[RPA, on RPBE's structures] (0001) GaZr4N3 surface (space group P6_3/mmc, hexagonal): adsorption energy of CO in the RPA = -2.38 eV
[r2SCAN meta-GGA] Pb7HfSn8Te16 (space group P1), (010) surface: surface energy = 0.19 J/m²
[r²SCAN+D4] S8O (space group Pca21): density = 2.12 g/cm³, energy above competing phases = 50 meV/atom [lab value: density = 2.13 g/cm³]
[r2SCAN meta-GGA] Gd3N2Se (space group P-3m1, trigonal): shear modulus = 80 GPa, Young's modulus = 197 GPa
[r²SCAN+rVV10] Ba2ZnS3 (space group Pnma): net moment = 0.00 μB per atom
[HSE06 hybrid DFT] Sr3In4O9 (space group R32, rhombohedral): calculated least direct gap = 3.05 eV, calculated band gap with spin-orbit coupling = 3.03 eV
[r2SCAN meta-GGA] Ti7NbN8 (space group Fm-3m, cubic), neutral nitrogen vacancy (VN), under nitrogen-rich conditions: defect formation energy = 2.73 eV
[r²SCAN+rVV10] Sc5O7 (space group C2/m): bulk modulus = 161 GPa
[r2SCAN meta-GGA] CoNi2 (space group Immm), interstitial S: binding energy of one added S atom = -2.24 eV, volume that one added S atom takes up = 17.8 Å³, change of the cell's net moment with one S atom added = -1.55 μB
[r2SCAN meta-GGA] CaNi4O6 (space group Cmcm, orthorhombic): net moment = 0.00 μB per atom
[HSE06 hybrid DFT] Ho2S3 (space group Pnma, orthorhombic) (remark: 4f levels left out): calculated least direct gap = 1.37 eV, calculated band gap with spin-orbit coupling = 1.34 eV [lab value: Ho2S3 (monoclinic, P21/m): band gap = 2.58 eV]
[the study of a defect (r²SCAN, against HSE06's band edges)] Sn3GeO8 (space group Immm), interstitial Cu: defect's formation energy in mid-gap, under the growth that favours it = 0.75 eV, mid-gap cost of interstitial Cu from its element = 0.75 eV
[r2SCAN meta-GGA] (1 1 0) Co2HfAl surface (space group Fm-3m, cubic): surface energy = 2.37 J/m²
[r²SCAN+U] Ni5GeO4(BO3)2 (space group Pnma): energy of formation = -1.80 eV per atom
[r2SCAN meta-GGA] Ta6S (space group P-1, triclinic), interstitial gold atom (Au_i) (remark: with one S atom pushed out of its site, with the framework broken): binding energy of one added Au atom = -2.30 eV
[r2SCAN meta-GGA] MnNi5 (space group Cmmm, orthorhombic), interstitial aluminum atom (Al_i) (remark: with one Ni atom pushed out of its site, with the framework broken): binding energy of one added Al atom = -2.09 eV
[HSE06 hybrid DFT] MgBeGe2As4 (space group I-4, tetragonal): calculated band gap = 1.27 eV
[r²SCAN+U] Cu32Hg15SnO64 (space group I-4, tetragonal): density = 8.34 g/cm³, energy above competing phases = 71 meV/atom, states at Fermi level = 0.11 per eV per atom
[HSE06+D3] Zn2GeTe4 (space group I-4): volume = 28.4 Å³ per atom
[r2SCAN meta-GGA] Sc3CuAl3Ge2 (space group P-62m): volume = 17.2 Å³ per atom
[HSE06 hybrid DFT] Ba2Ag2Te3 (space group C2/m, monoclinic): calculated band gap = 1.98 eV
[r2SCAN meta-GGA] RbTl3O5 (space group Pnma, orthorhombic): bulk modulus = 61 GPa
[a hybrid's calculation of manganese's light (HSE06 ΔSCF on r²SCAN+U's structure, scaled to measurement)] Ba3Sr2Ca4Mg3Si6O24 (space group P3, trigonal): energy of Mn²⁺'s emission = 1.896 eV
[G0W0 with spin-orbit coupling] alpha-Na2MoO4: calculated band gap = 7.48 eV [lab value: optical gap = 4.57 eV (absorption edge from [F(R)hv]^2 plot, UV-Vis diffuse reflectance)]
[r²SCAN+rVV10] IrSi3P3 (space group P1, triclinic): volume = 16.6 Å³ per atom
[r²SCAN+rVV10] (2 2 1) Ti2ReOs surface (space group Fm-3m, cubic): surface energy = 3.70 J/m²
[r²SCAN+rVV10] RhSiS3 (space group R-3, rhombohedral): bulk modulus = 50 GPa
[r²SCAN, against HSE06's band edges] Al2HfO5 (space group Cmcm), interstitial Cu: defect's donor level, below the conduction-band bottom = 1.78 eV, defect's deepest level, from the nearer band edge = 2.59 eV, defect's acceptor level, above the valence-band top = 5.03 eV
[r2SCAN meta-GGA] n = 3 Ruddlesden–Popper Sr4Ti3O10, interstitial scandium atom (Sc_i): volume that one added Sc atom takes up = 18.4 Å³, change of the cell's net moment with one Sc atom added = 2.11 μB
[r²SCAN+rVV10] (0 0 1) AgGa5Te8 surface (space group P-42m, tetragonal) (remark: may be polar): surface energy = 0.43 J/m²
[r2SCAN meta-GGA] SrP3 (space group C2/m, monoclinic): volume = 22.6 Å³ per atom
[GGA-PBEsol] (21-30) LaVGe3 surface (space group P6_3/mmc, hexagonal): work function = 4.21 eV